Calculated properties

With PET-MAD-S 1.6 (machine-learned potential), we obtain for SnZrS$_{3}$ in Pnma a V/N of 25 Å³/atom. When SnZrS3 (Pnma) is measured, the volume is 23.63 Å³/atom (295 K, diffraction).